Simulation summary

crystal  space group  method  remark  result  experiment
Ga₉Gd₂Os₂Ru₃  I4/mmm, no. 139  r2SCAN meta-GGA  -  largest atomic magnetic moment 7.06 μ_B; saturation magnetisation μ_0M_s 0.00 T; absolute DOS spin polarization at EF 0.0 %; min(E_non-FM) − EFM -9.6 meV per magnetic atom  -
AuCu3-type NpPd₃  -  DFT (PBE)  -  largest atomic magnetic moment 3.25 μ_B; saturation magnetisation μ_0M_s 0.00 T; absolute DOS spin polarization at EF 0.0 %; min(E_non-FM) − EFM -25 meV per magnetic atom  ordered moment 2 μB (for Np, neutron diffraction)
CeMg8Ni  P4/m  r2SCAN meta-GGA  -  largest atomic magnetic moment 1.26 μ_B; saturation magnetisation μ_0M_s 0.09 T; absolute DOS spin polarization at EF 23 %; min(E_non-FM) − EFM 5 meV per magnetic atom  -
CoCr₂Se₄  Fd3̄m, no. 227  r2SCAN meta-GGA  -  largest atomic magnetic moment 2.83 μ_B; saturation magnetisation μ_0M_s 0.25 T; min(E_non-FM) − EFM -38 meV per magnetic atom  -
Ti2Fe2NiSi  Ama2  r2SCAN meta-GGA  -  largest atomic magnetic moment 2.20 μ_B; saturation magnetisation μ_0M_s 0.36 T; absolute DOS spin polarization at EF 44 %; min(E_non-FM) − EFM 10.1 meV per magnetic atom  -
FeI₂  C2/m, no. 12  r2SCAN+U+rVV10  -  largest atomic magnetic moment 3.64 μ_B; min(E_non-FM) − EFM -2 meV per magnetic atom  FeI2 (CdI2 type, P-3m1): ordered moment 3.7 μB (for Fe)
MnAl2O5  C2/c  r2SCAN+U  the magnetic order is undecided  largest atomic magnetic moment 2.60 μ_B; saturation magnetisation μ_0M_s 0.49 T; min(E_non-FM) − EFM 0.0 meV per magnetic atom  -
U5O13  Pbcm  r2SCAN+U  -  largest atomic magnetic moment 0.90 μ_B; saturation magnetisation μ_0M_s 0.00 T; min(E_non-FM) − EFM -8 meV per magnetic atom  -
Ge₂Mn₂Nb  I4/mmm, no. 139  r2SCAN meta-GGA  -  largest atomic magnetic moment 2.80 μ_B; saturation magnetisation μ_0M_s 0.84 T; absolute DOS spin polarization at EF 37 %; min(E_non-FM) − EFM 8 meV per magnetic atom  -
Ce2Mn9Al8  R-3m  r2SCAN meta-GGA  -  largest atomic magnetic moment 3.55 μ_B; saturation magnetisation μ_0M_s 0.37 T; absolute DOS spin polarization at EF 41 %  -
Zr2CoH5  I4cm  DFT (PBE)  -  largest atomic magnetic moment 0.48 μ_B; saturation magnetisation μ_0M_s 0.11 T; absolute DOS spin polarization at EF 27 %; min(E_non-FM) − EFM 5 meV per magnetic atom  -
C14 Ni₃SiW₂  -  r2SCAN meta-GGA  -  largest atomic magnetic moment 0.46 μ_B; saturation magnetisation μ_0M_s 0.25 T; absolute DOS spin polarization at EF 14 %; min(E_non-FM) − EFM 0.0 meV per magnetic atom  -
SrFe2AsP  I4mm  r2SCAN meta-GGA  -  largest atomic magnetic moment 2.67 μ_B; saturation magnetisation μ_0M_s 0.00 T; absolute DOS spin polarization at EF 0.0 %; min(E_non-FM) − EFM -247 meV per magnetic atom  -
AuBi₂Gd₆  P6̄2m, no. 189  r2SCAN meta-GGA  -  largest atomic magnetic moment 7.54 μ_B; saturation magnetisation μ_0M_s 2.10 T; absolute DOS spin polarization at EF 47 %; min(E_non-FM) − EFM 86 meV per magnetic atom  -
Co₄NiRh  P6̄, no. 174  r2SCAN meta-GGA  -  largest atomic magnetic moment 1.99 μ_B; saturation magnetisation μ_0M_s 1.52 T; absolute DOS spin polarization at EF 71 %; min(E_non-FM) − EFM 129 meV per magnetic atom  -
ClCoO₃Sr₂  P2₁/m, no. 11  r2SCAN+U  -  largest atomic magnetic moment 2.78 μ_B  ClCoO3Sr2 (P4/nmm): ordered moment 2.82 μB (for Co, at 3 K, by neutron diffraction, on a powder)
antiperovskite NTi₃Tl  -  r2SCAN meta-GGA  -  largest atomic magnetic moment 0.48 μ_B; saturation magnetisation μ_0M_s 0.00 T; absolute DOS spin polarization at EF 0.0 %; min(E_non-FM) − EFM -14 meV per magnetic atom  -
Fe₃Li₃O₁₂Te₂  P1, no. 1  r2SCAN meta-GGA  -  largest atomic magnetic moment 3.81 μ_B; saturation magnetisation μ_0M_s 0.28 T; min(E_non-FM) − EFM -122 meV per magnetic atom  -
AlCrLi₂S₄  R3̄m, no. 166  DFT (PBE)  -  largest atomic magnetic moment 2.56 μ_B; saturation magnetisation μ_0M_s 0.00 T; min(E_non-FM) − EFM -35.5 meV per magnetic atom  -
Ni₂Y₁₂Zn₅  Immm, no. 71  r2SCAN meta-GGA  -  largest atomic magnetic moment 0.21 μ_B; saturation magnetisation μ_0M_s 0.00 T; absolute DOS spin polarization at EF 0.0 %; min(E_non-FM) − EFM -5 meV per magnetic atom  -
O₆Pb₂TcV  Cc, no. 9  r2SCAN+U  -  largest atomic magnetic moment 1.51 μ_B; saturation magnetisation μ_0M_s 0.26 T; absolute DOS spin polarization at EF 44 %; min(E_non-FM) − EFM 2 meV per magnetic atom  -
Cl₄CsMo  Cmcm, no. 63  r2SCAN+rVV10  -  largest atomic magnetic moment 1.96 μ_B; saturation magnetisation μ_0M_s 0.00 T; min(E_non-FM) − EFM -88 meV per magnetic atom  -
FeMn₂Pt  Immm, no. 71  r2SCAN meta-GGA  -  largest atomic magnetic moment 3.74 μ_B; saturation magnetisation μ_0M_s 0.00 T; absolute DOS spin polarization at EF 0.0 %; min(E_non-FM) − EFM -164.7 meV per magnetic atom  -
FeO₆OsPbSr  P1, no. 1  r2SCAN meta-GGA  -  largest atomic magnetic moment 3.82 μ_B; saturation magnetisation μ_0M_s 0.00 T  -
Mn₂OsRu  Fm3̄m, no. 225  r2SCAN meta-GGA  -  largest atomic magnetic moment 3.32 μ_B; saturation magnetisation μ_0M_s 1.34 T; absolute DOS spin polarization at EF 73 %; min(E_non-FM) − EFM 61 meV per magnetic atom  -
zinc-blende CoO  F4̄3m, no. 216  r2SCAN meta-GGA  -  largest atomic magnetic moment 2.28 μ_B; saturation magnetisation μ_0M_s 0.00 T; min(E_non-FM) − EFM -140.3 meV per magnetic atom  CoO (Fm-3m): ordered moment 3.98 μB (for Co, at a low temperature)
Ba₃N₃Os  P6₃/m, no. 176  r2SCAN meta-GGA  -  largest atomic magnetic moment 0.50 μ_B; saturation magnetisation μ_0M_s 0.00 T; min(E_non-FM) − EFM -52 meV per magnetic atom  -
KFe2F6  P4/nmm  r2SCAN+U  -  largest atomic magnetic moment 4.03 μ_B; saturation magnetisation μ_0M_s 0.09 T; min(E_non-FM) − EFM -87 meV per magnetic atom  -
Co₄Fe₃Ge  Im3̄m, no. 229  DFT (PBE)  -  largest atomic magnetic moment 2.81 μ_B; saturation magnetisation μ_0M_s 1.80 T; absolute DOS spin polarization at EF 39 %; min(E_non-FM) − EFM 121 meV per magnetic atom  -
LiNi2Ga  Fm-3m  r2SCAN meta-GGA  -  largest atomic magnetic moment 0.20 μ_B; saturation magnetisation μ_0M_s 0.09 T; absolute DOS spin polarization at EF 38 %; min(E_non-FM) − EFM 6 meV per magnetic atom  -
AgO₈Re₂  P4̄m2, no. 115  r2SCAN meta-GGA  -  largest atomic magnetic moment 0.47 μ_B; saturation magnetisation μ_0M_s 0.00 T; min(E_non-FM) − EFM -2 meV per magnetic atom  -
Ca₂CoFeO₆  I4/m, no. 87  r2SCAN+U  -  largest atomic magnetic moment 3.23 μ_B; saturation magnetisation μ_0M_s 0.76 T; absolute DOS spin polarization at EF 100 %; min(E_non-FM) − EFM 19 meV per magnetic atom  -